compound  symmetry  case  functional  atomic volume [Å3/atom]  experiment
ABW-type CsFeSiO4  -  -  r2SCAN meta-GGA  17.3  -
trigonal AuIn2Bi  P-3m1  -  r2SCAN+rVV10  26.1  -
orthorhombic Sr3CrF8  Pmmm  -  r2SCAN+U  15.0  -
MoMnC  P4/mmm  -  r2SCAN meta-GGA  12.1  -
Ga2RuO6  Pbcn  -  r2SCAN meta-GGA  10.0  -
tetragonal BeGe2P2  I41/amd  -  r2SCAN+rVV10  18.4  -
monoclinic NiSc2Se5  Cm  -  r2SCAN+rVV10  21.4  -
CoGaGeO5  P21/c  -  r2SCAN+U  10.1  -
orthorhombic BaGe2NbN5  P212121  -  r2SCAN meta-GGA  15.2  -
monoclinic La4Co5Ru  C2/m  -  r2SCAN meta-GGA  20.2  -
tetragonal NdCrAsO  P4/nmm  -  r2SCAN meta-GGA  18.1  volume 17.49 Å³/atom (300 K, diffraction)
SbAs  Pnma  -  r2SCAN+rVV10  27.3  SbAs (R-3m): volume 25.35 Å³/atom (diffraction)
trigonal AlC  P3m1  -  r2SCAN+rVV10  11.6  -
monoclinic YRhSe3  C2/m  NSP calculation  r2SCAN+rVV10  21.9  -
monoclinic TiInC  C2/m  -  r2SCAN meta-GGA  16.4  -
B2O2S  P1  -  r2SCAN+rVV10  13.6  -
cubic Zn2W3O8  P213  -  r2SCANh  11.6  -
γ-Ca2SiO4  Pnma  -  r2SCAN meta-GGA  13.7  volume 14.02 Å³/atom (diffraction)
orthorhombic Sr3Y2Sb4  Pnma  -  r2SCAN meta-GGA  36.2  -
triclinic Ni2ZnAs2  P-1  -  r2SCAN+rVV10  14.3  -
trigonal AlZr2Se6  P3m1  -  r2SCAN+rVV10  24.8  -
monoclinic SmAgUO5  Cc  -  r2SCAN meta-GGA  15.7  -
trigonal Ca2MgI6  P-31m  -  r2SCAN meta-GGA  38.3  -
Al2TiTe5  P-1  -  r2SCAN+rVV10  32.1  -
trigonal In2Ge2S3  P3m1  -  r2SCAN+rVV10  23.7  -
In2Hf2(Se2)(P2Se6)Se4  P-1  -  r2SCAN+rVV10  25.8  -
GeNb2O7  Pnma  -  r2SCAN+rVV10  12.2  -
hexagonal niobium phosphide  P-6m2  NSP calculation  r2SCAN+rVV10  15.9  -
tetragonal Rh2FeAl  I4/mmm  -  r2SCAN meta-GGA  13.3  -
ZrVSbO7  Cc  -  r2SCAN+rVV10  13.5  -
orthorhombic Na2IrO4  Pbca  -  HSE06 hybrid DFT  12.1  -
Ca5PtSi2  I4/mcm  -  DFT (PBEsol)  24.4  -